DFT results

La2Al2Se (C2/m) / HISS / volume per atom: 26.7 Å³ per atom
hexagonal zirconium ditelluride (ZrTe2) (#186) / HSE06+D3(BJ) / calculated band gap E_g: 0.00 eV
monoclinic intermetallic Sc2TiPd3 (#10) / DFT-LDA / D(E) averaged from about 0.4 eV below to about 0.4 eV above E_F: 0.992 states/eV per atom
tetragonal intermetallic Cs2SrPbBi2 (#115) / GGA-PBEsol / formation energy from the elements: -0.52 eV atom⁻¹
LaPtSb (I41md) / MS-PBEl / volume per atom: 25.6 Å³ per atom
MgScGa2 (P4/mmm) / r2SCAN meta-GGA / mass density: 4.830 g cm⁻³ / average nearest-neighbor distance: 2.918 Å / a: 4.219 Å / unit-cell edge length c: 4.032 Å / Ga-site bond length averaged over the 12 nearest neighbours: 2.940 Å
W2MoPt (Pmmm) / HSE06 hybrid DFT / calculated band gap E_g: 0.00 eV
AgInTe2 (I-42d) / GGA-PBEsol / formation energy from the elements: -0.22 eV atom⁻¹; vs observed: formation enthalpy -115.1 kJ/mol (powder, 298 K, solid-state EMF at 420-489 K)